Calculated properties

r2SCAN predicts that Al<sub>3</sub>P<sub>2</sub>As (space group I-4m2) (at a pressure of 2 GPa) has a directionally averaged lattice thermal conductivity κ<sub>L</sub> at 300 K of 57.00 W m⁻¹ K⁻¹, a phonon thermal conductivity perpendicular to the c-axis at 300 K of 64.50 W m⁻¹ K⁻¹ and a directionally averaged lattice thermal conductivity at 300 K without isotope scattering of 57.00 W m⁻¹ K⁻¹.

r2SCAN gives barium zinc oxysulfide (space group P6<sub>3</sub>mc) a directionally averaged lattice thermal conductivity κ<sub>L</sub> at 300 K of 3.169 W m⁻¹ K⁻¹, a phonon thermal conductivity perpendicular to the c-axis at 300 K of 3.314 W m⁻¹ K⁻¹, a c-axis κ<sub>lat</sub> at 300 K of 2.879 W m⁻¹ K⁻¹ and a directionally averaged lattice thermal conductivity at 300 K without isotope scattering of 3.195 W m⁻¹ K⁻¹.

PET-OMat-S (machine-learned potential) predicts that MgZnO2 (space group P-3m1) (+0.5% uniaxial strain along [0001]) has a directionally averaged lattice thermal conductivity κ<sub>L</sub> at 300 K of 5.134 W m⁻¹ K⁻¹, a phonon thermal conductivity perpendicular to the c-axis at 300 K of 5.649 W m⁻¹ K⁻¹, a c-axis κ<sub>lat</sub> at 300 K of 4.104 W m⁻¹ K⁻¹ and a directionally averaged lattice thermal conductivity at 300 K without isotope scattering of 5.212 W m⁻¹ K⁻¹.

r2SCAN gives zinc-blende aluminum nitride a directionally averaged lattice thermal conductivity κ<sub>L</sub> at 300 K of 308.4 W m⁻¹ K⁻¹ and a directionally averaged lattice thermal conductivity at 300 K without isotope scattering of 308.9 W m⁻¹ K⁻¹. When AlN (wurtzite, P63mc) is measured, the thermal conductivity is 260 W/(m K).

r2SCAN predicts that Sr<sub>4</sub>TeS<sub>3</sub> (space group Pm-3m) has a directionally averaged lattice thermal conductivity κ<sub>L</sub> at 300 K of 4.688 W m⁻¹ K⁻¹ and a directionally averaged lattice thermal conductivity at 300 K without isotope scattering of 4.730 W m⁻¹ K⁻¹.

PET-MAD-S 1.6 (machine-learned potential) predicts that ilmenite-type ZnTiO3 (space group R-3) has a directionally averaged lattice thermal conductivity κ<sub>L</sub> at 300 K of 5.580 W m⁻¹ K⁻¹, a phonon thermal conductivity perpendicular to the c-axis at 300 K of 5.681 W m⁻¹ K⁻¹, a c-axis κ<sub>lat</sub> at 300 K of 5.379 W m⁻¹ K⁻¹ and a directionally averaged lattice thermal conductivity at 300 K without isotope scattering of 5.631 W m⁻¹ K⁻¹.

PET-OMAD-S (machine-learned potential) predicts that TiSiC<sub>2</sub> (space group P3m1) (at a pressure of 6 GPa) has a directionally averaged lattice thermal conductivity κ<sub>L</sub> at 300 K of 68.74 W m⁻¹ K⁻¹, a phonon thermal conductivity perpendicular to the c-axis at 300 K of 82.98 W m⁻¹ K⁻¹, a c-axis κ<sub>lat</sub> at 300 K of 40.26 W m⁻¹ K⁻¹ and a directionally averaged lattice thermal conductivity at 300 K without isotope scattering of 72.89 W m⁻¹ K⁻¹.

PET-OMAD-S (machine-learned potential) gives AlB2N3 (space group Imm2) (at 8 GPa) a directionally averaged lattice thermal conductivity κ<sub>L</sub> at 300 K of 156.6 W m⁻¹ K⁻¹ and a directionally averaged lattice thermal conductivity at 300 K without isotope scattering of 165.3 W m⁻¹ K⁻¹.

PET-OMAD-S (machine-learned potential) predicts that LiNbO3-type magnesium titanate (ε_[0001] = -0.5%, uniaxial) has a directionally averaged lattice thermal conductivity κ<sub>L</sub> at 300 K of 11.15 W m⁻¹ K⁻¹, a phonon thermal conductivity perpendicular to the c-axis at 300 K of 11.25 W m⁻¹ K⁻¹, a c-axis κ<sub>lat</sub> at 300 K of 10.95 W m⁻¹ K⁻¹ and a directionally averaged lattice thermal conductivity at 300 K without isotope scattering of 11.26 W m⁻¹ K⁻¹. Experiment gives unstrained MgTiO3 (R-3) a thermal conductivity of 7.53 W/(m K) (commercial dielectric ceramic grade) and a thermal conductivity of 6.7 W/(m K) (ceramic, 298 K, 1.7% porosity).

PBEsol gives SrCaO<sub>2</sub> (space group P4/mmm) (1/1 superlattice) a directionally averaged lattice thermal conductivity κ<sub>L</sub> at 300 K of 5.898 W m⁻¹ K⁻¹, a phonon thermal conductivity perpendicular to the c-axis at 300 K of 6.120 W m⁻¹ K⁻¹, a c-axis κ<sub>lat</sub> at 300 K of 5.453 W m⁻¹ K⁻¹ and a directionally averaged lattice thermal conductivity at 300 K without isotope scattering of 5.919 W m⁻¹ K⁻¹.

PET-MAD-S 1.6 (machine-learned potential) gives calcite-type gallium borate (space group R-3c) (ε_[0001] = +1.6%, uniaxial) a directionally averaged lattice thermal conductivity κ<sub>L</sub> at 300 K of 13.97 W m⁻¹ K⁻¹, a phonon thermal conductivity perpendicular to the c-axis at 300 K of 13.56 W m⁻¹ K⁻¹, a c-axis κ<sub>lat</sub> at 300 K of 14.80 W m⁻¹ K⁻¹ and a directionally averaged lattice thermal conductivity at 300 K without isotope scattering of 14.23 W m⁻¹ K⁻¹.

PET-OMat-S+D3(BJ) (machine-learned potential) predicts that PtO2 (space group P63mc) has a directionally averaged lattice thermal conductivity κ<sub>L</sub> at 300 K of 292.4 W m⁻¹ K⁻¹, a phonon thermal conductivity perpendicular to the c-axis at 300 K of 436.8 W m⁻¹ K⁻¹, a c-axis κ<sub>lat</sub> at 300 K of 3.650 W m⁻¹ K⁻¹ and a directionally averaged lattice thermal conductivity at 300 K without isotope scattering of 317.0 W m⁻¹ K⁻¹.

PBEsol predicts that sphalerite zinc telluride has a directionally averaged lattice thermal conductivity κ<sub>L</sub> at 300 K of 23.08 W m⁻¹ K⁻¹ and a directionally averaged lattice thermal conductivity at 300 K without isotope scattering of 24.46 W m⁻¹ K⁻¹. In the lab, it shows a thermal conductivity of 0.18 W/(cm K) (cubic, 300 K).

PET-OMAD-S (machine-learned potential) predicts that Sc2O3 (space group R-3) has a directionally averaged lattice thermal conductivity κ<sub>L</sub> at 300 K of 10.08 W m⁻¹ K⁻¹, a phonon thermal conductivity perpendicular to the c-axis at 300 K of 11.69 W m⁻¹ K⁻¹, a c-axis κ<sub>lat</sub> at 300 K of 6.878 W m⁻¹ K⁻¹ and a directionally averaged lattice thermal conductivity at 300 K without isotope scattering of 10.09 W m⁻¹ K⁻¹. Experiment gives Sc2O3 (Ia-3) a thermal conductivity of 16.5 W/(m K) (undoped) and a thermal conductivity of 18 W/(m K) (single crystal, undoped). Experiment gives Sc2O3 (cubic, Ia-3) a thermal conductivity of 18 W/(m K).

PET-MAD-S 1.6+D3(BJ) (machine-learned potential) predicts that GaAlP<sub>2</sub> (space group P2<sub>1</sub>/m) has a directionally averaged lattice thermal conductivity κ<sub>L</sub> at 300 K of 42.21 W m⁻¹ K⁻¹ and a directionally averaged lattice thermal conductivity at 300 K without isotope scattering of 43.47 W m⁻¹ K⁻¹.

r2SCAN predicts that Be3ZnSe4 (space group P-43m) (at 4 GPa) has a directionally averaged lattice thermal conductivity κ<sub>L</sub> at 300 K of 33.58 W m⁻¹ K⁻¹ and a directionally averaged lattice thermal conductivity at 300 K without isotope scattering of 38.71 W m⁻¹ K⁻¹.

PET-MAD-S 1.6 (machine-learned potential) gives 3R-copper aluminum oxide ((11-20) plane strained biaxially by -1%) a directionally averaged lattice thermal conductivity κ<sub>L</sub> at 300 K of 67.08 W m⁻¹ K⁻¹, a phonon thermal conductivity perpendicular to the c-axis at 300 K of 56.97 W m⁻¹ K⁻¹, a c-axis κ<sub>lat</sub> at 300 K of 87.29 W m⁻¹ K⁻¹ and a directionally averaged lattice thermal conductivity at 300 K without isotope scattering of 68.38 W m⁻¹ K⁻¹. As measured, unstrained CuAlO2 (delafossite, R-3m) has a thermal conductivity of 3.5 W/(m K) (298 K) and a thermal conductivity of 3.5 W/(m K) (298 K, bulk material).

PET-OMat-S+D3(BJ) (machine-learned potential) gives wurtzite AlAs (space group P63mc) a directionally averaged lattice thermal conductivity κ<sub>L</sub> at 300 K of 64.22 W m⁻¹ K⁻¹, a phonon thermal conductivity perpendicular to the c-axis at 300 K of 63.58 W m⁻¹ K⁻¹, a c-axis κ<sub>lat</sub> at 300 K of 65.52 W m⁻¹ K⁻¹ and a directionally averaged lattice thermal conductivity at 300 K without isotope scattering of 64.22 W m⁻¹ K⁻¹. Experiment gives AlAs (F-43m) a thermal conductivity of 84 W/(m K) (bulk, approximate value). Experiment gives AlAs (sphalerite, F-43m) a thermal conductivity of 84 W/(m K) (300 K). Experiment gives AlAs (zincblende, F-43m) a thermal conductivity of 0.8 W/(cm K).

PBEsol gives Mg4SSe3 (space group Pm-3m) (+1.6% uniaxial strain along [110]) (remark: doubtful: the k-mesh, or the interpolation on it, may be too coarse) a directionally averaged lattice thermal conductivity κ<sub>L</sub> at 300 K of 6.489 W m⁻¹ K⁻¹ and a directionally averaged lattice thermal conductivity at 300 K without isotope scattering of 6.587 W m⁻¹ K⁻¹.

r2SCAN gives Mg3ZnO4 (space group Imm2) (at 12 GPa) a directionally averaged lattice thermal conductivity κ<sub>L</sub> at 300 K of 37.41 W m⁻¹ K⁻¹ and a directionally averaged lattice thermal conductivity at 300 K without isotope scattering of 39.19 W m⁻¹ K⁻¹.

PET-OMat-S+D3(BJ) (machine-learned potential) gives rhombohedral tungsten disulfide (at a pressure of 0.5 GPa) a directionally averaged lattice thermal conductivity κ<sub>L</sub> at 300 K of 126.6 W m⁻¹ K⁻¹, a phonon thermal conductivity perpendicular to the c-axis at 300 K of 188.3 W m⁻¹ K⁻¹, a c-axis κ<sub>lat</sub> at 300 K of 3.092 W m⁻¹ K⁻¹ and a directionally averaged lattice thermal conductivity at 300 K without isotope scattering of 173.9 W m⁻¹ K⁻¹. In experiments on WS2 (P63/mmc) at ambient pressure, the thermal conductivity is 53 W/(m K) (bilayer), the thermal conductivity is 124 W/(m K) (in the basal plane, 295 K) and the thermal conductivity is 1.7 W/(m K) (along c, 295 K).

r2SCAN gives ZnCdSe<sub>2</sub> (space group P3m1) (4/4 superlattice) a directionally averaged lattice thermal conductivity κ<sub>L</sub> at 300 K of 4.072 W m⁻¹ K⁻¹, a phonon thermal conductivity perpendicular to the c-axis at 300 K of 4.562 W m⁻¹ K⁻¹, a c-axis κ<sub>lat</sub> at 300 K of 3.093 W m⁻¹ K⁻¹ and a directionally averaged lattice thermal conductivity at 300 K without isotope scattering of 4.191 W m⁻¹ K⁻¹.

r2SCAN predicts that NaLaSe<sub>2</sub> (space group P-3m1) has a directionally averaged lattice thermal conductivity κ<sub>L</sub> at 300 K of 1.991 W m⁻¹ K⁻¹, a phonon thermal conductivity perpendicular to the c-axis at 300 K of 2.543 W m⁻¹ K⁻¹, a c-axis κ<sub>lat</sub> at 300 K of 0.888 W m⁻¹ K⁻¹ and a directionally averaged lattice thermal conductivity at 300 K without isotope scattering of 2.004 W m⁻¹ K⁻¹.

r2SCAN predicts that chalcopyrite AgAlSe2 (space group I-42d) (remark: doubtful: two programs disagree under PBEsol) has a directionally averaged lattice thermal conductivity κ<sub>L</sub> at 300 K of 0.938 W m⁻¹ K⁻¹, a phonon thermal conductivity perpendicular to the c-axis at 300 K of 1.001 W m⁻¹ K⁻¹ and a directionally averaged lattice thermal conductivity at 300 K without isotope scattering of 0.942 W m⁻¹ K⁻¹.

PBEsol gives SnSi<sub>3</sub> (space group P-6m2) (remark: doubtful) a directionally averaged lattice thermal conductivity κ<sub>L</sub> at 300 K of 31.76 W m⁻¹ K⁻¹, a c-axis κ<sub>lat</sub> at 300 K of 17.90 W m⁻¹ K⁻¹ and a directionally averaged lattice thermal conductivity at 300 K without isotope scattering of 34.70 W m⁻¹ K⁻¹.

PET-OMat-S (machine-learned potential) predicts that AgGaSeTe (space group I2<sub>1</sub>2<sub>1</sub>2<sub>1</sub>) has a directionally averaged lattice thermal conductivity κ<sub>L</sub> at 300 K of 0.746 W m⁻¹ K⁻¹ and a directionally averaged lattice thermal conductivity at 300 K without isotope scattering of 0.750 W m⁻¹ K⁻¹.

PET-OMAD-S (machine-learned potential) gives Ca2Ta2O7 (space group C2/m) a directionally averaged lattice thermal conductivity κ<sub>L</sub> at 300 K of 4.297 W m⁻¹ K⁻¹ and a directionally averaged lattice thermal conductivity at 300 K without isotope scattering of 4.304 W m⁻¹ K⁻¹.

PBEsol gives normal spinel magnesium orthostannate a directionally averaged lattice thermal conductivity κ<sub>L</sub> at 300 K of 25.76 W m⁻¹ K⁻¹ and a directionally averaged lattice thermal conductivity at 300 K without isotope scattering of 26.91 W m⁻¹ K⁻¹.

PET-OMAD-S+D3(BJ) (machine-learned potential) predicts that Cd4S3Se (space group Amm2) has a directionally averaged lattice thermal conductivity κ<sub>L</sub> at 300 K of 5.470 W m⁻¹ K⁻¹ and a directionally averaged lattice thermal conductivity at 300 K without isotope scattering of 5.603 W m⁻¹ K⁻¹.

PET-OMat-S (machine-learned potential) gives chalcopyrite CuGaTe2 (space group I-42d) a directionally averaged lattice thermal conductivity κ<sub>L</sub> at 300 K of 8.013 W m⁻¹ K⁻¹, a phonon thermal conductivity perpendicular to the c-axis at 300 K of 8.105 W m⁻¹ K⁻¹, a c-axis κ<sub>lat</sub> at 300 K of 7.828 W m⁻¹ K⁻¹ and a directionally averaged lattice thermal conductivity at 300 K without isotope scattering of 8.152 W m⁻¹ K⁻¹. As measured, it has a thermal conductivity of 0.064 W/(cm K) (chalcopyrite) and a thermal conductivity of 7.4 W/(m K) (300 K).

PET-OMAD-S+D3(BJ) (machine-learned potential) gives platinum diselenide (space group Fd-3m) a directionally averaged lattice thermal conductivity κ<sub>L</sub> at 300 K of 19.79 W m⁻¹ K⁻¹ and a directionally averaged lattice thermal conductivity at 300 K without isotope scattering of 20.31 W m⁻¹ K⁻¹. When PtSe2 (P-3m1) is measured, the thermal conductivity is 38.9 W/(m K) (in the basal plane, 42 nm thick flake, from Eg mode, optothermal Raman).

PBEsol predicts that NaLi<sub>3</sub>Se<sub>2</sub> (space group P-4m2) (remark: doubtful) has a directionally averaged lattice thermal conductivity κ<sub>L</sub> at 300 K of 2.528 W m⁻¹ K⁻¹, a phonon thermal conductivity perpendicular to the c-axis at 300 K of 2.749 W m⁻¹ K⁻¹, a c-axis κ<sub>lat</sub> at 300 K of 2.086 W m⁻¹ K⁻¹ and a directionally averaged lattice thermal conductivity at 300 K without isotope scattering of 2.564 W m⁻¹ K⁻¹.